{"compound": "AlBN2", "space_group": "P-4m2", "method": "DFT (PBEsol)", "shear modulus (VRH average) [GPa]": 178.3, "Young's modulus E in the Hill approximation [GPa]": 437.7, "single-crystal elastic constant C11 [GPa]": 562.3, "single-crystal elastic constant C12 [GPa]": 42.99, "single-crystal elastic constant C13 [GPa]": 172.2}
{"compound": "NiCu2Al", "space_group": "F-43m", "method": "PET-OMat-S (machine-learned potential)", "V/N [Å³ per atom]": 12.0}
{"compound": "matlockite-type BaFCl", "method": "PET-OMAD-S (machine-learned potential)", "remark": "without LO-TO splitting", "highest-frequency Γ mode without LO–TO splitting [cm⁻¹]": 276}
{"compound": "Na2HI", "space_group": "P4/mmm", "method": "DFT (PBEsol)", "V/N [Å³ per atom]": 27.0}
{"compound": "cubic perovskite RbZnF3", "space_group": "Pm-3m", "system": "on the lattice of KZnF3", "method": "DFT (PBE)", "electron effective mass m* [m_e]": 0.43}
{"compound": "HfZrCAs", "space_group": "P3m1", "method": "r2SCAN meta-GGA", "remark": "without LO-TO splitting", "highest-frequency Γ mode without LO–TO splitting [cm⁻¹]": 498}
{"compound": "RuCuNb2", "space_group": "P4/mmm", "method": "MACE-MPA-0 (machine-learned potential)", "V/N [Å³ per atom]": 15.7}
{"compound": "Mo2N", "space_group": "P4_2/mnm", "method": "r2SCAN meta-GGA", "theoretical density [g/cm3]": 9.184, "mean nearest-neighbor separation [Å]": 2.018, "cell parameter a [Å]": 5.056, "unit cell dimension c [Å]": 2.912, "⟨d⟩ from the Mo site to its 3 NNs [Å]": 2.094, "experiment": "Mo2N (phase not stated): density 9.46 g/cm³"}
{"compound": "zinc-blende BP", "system": "-2% uniaxial strain along [111]", "method": "revPBE", "V/N [Å³ per atom]": 11.6, "experiment": "unstrained BP (F-43m): volume 11.77 Å³/atom (diffraction)"}
{"compound": "B1 SrSe", "system": "-3% biaxial strain in the (001) plane", "method": "optB88-vdW", "ΔE vs. the undeformed cell [meV atom⁻¹]": 22.15, "mean in-plane stress (negative in compression) [GPa]": -4.161}
{"compound": "antifluorite Rb2S", "space_group": "Fm-3m", "system": "+0.8% biaxial strain in the (001) plane", "method": "MS2", "computed band gap [eV]": 2.39}
{"compound": "antifluorite Rb2Se", "space_group": "Fm-3m", "method": "DFT (PBEsol)", "electron effective mass m* [m_e]": 0.31}